Simulation summary

V5WN6 (P-62m, No. 189) by r2SCAN (remark: doubtful: the cell and its end members may not have kept one structure) => energy relative to the composition-weighted average of WN and VN in their P-6m2 forms -68.09 meV atom⁻¹
LiAgGa2Se4 (I-4, No. 82) by r2SCAN+D3(BJ) => calculated E_gap 1.86 eV; vs observed: Li0.5Ag0.5GaSe2 (alloy, I-42d): band gap 2.2 eV
Li3AlGa2O6 (C2/m, No. 12) by MACE-MPA-0 (machine-learned potential) => bulk modulus 138 GPa
In3BN4 (P-43m, No. 215) by PET-OMat-S (machine-learned potential) => G_H 77.97 GPa, isotropic Young's modulus in the Voigt–Reuss–Hill (VRH) scheme 199.7 GPa, frequency of the highest optical mode at Γ in the computed cell 654.0 cm⁻¹, energy relative to the composition-weighted average of BN and InN in their F-43m forms 302.1 meV atom⁻¹, ν_VRH 0.281, polycrystalline longitudinal sound velocity 6.200 km/s
Rb4AuCl3 (Pm-3m, No. 221), on the lattice of K4AuCl3 by HSE06 => calculated direct band gap 4.173 eV
KHCl2 (I4/mcm, No. 140) by r2SCAN+D3(BJ) (remark: doubtful) => directionally averaged hole effective mass (harmonic mean) 1.357 m0
Hf2CuAl (Pmmm) by r2SCAN+SOC => N(E) within ~0.2 eV of E_F 0.686 states/eV per atom, average v_F 4.052 10⁵ m/s
CsMgBeI5 (P1, No. 1) by HSE06 => atomic volume 44.8 Å^3/atom
Al2Si2AsP (Cm) by AM05 => E_f -0.25 eV atom⁻¹
BaSr2Sb2 (P-3m1, No. 164) by r2SCAN (remark: doubtful: two programs disagree under PBEsol) => CBM effective mass 0.60 m0
SrIn2O4 (Pnma), +1.2% uniaxial strain along [001] by PBEsol => total (electronic + ionic) dielectric constant 14.6; vs observed: unstrained SrIn2O4 (Pnma): static permittivity 11.2 (polycrystal, infrared reflectivity)
Cs2AgRhCl6 (Fm-3m, No. 225) by r2SCAN => directionally averaged hole effective mass (harmonic mean) 3.185 m0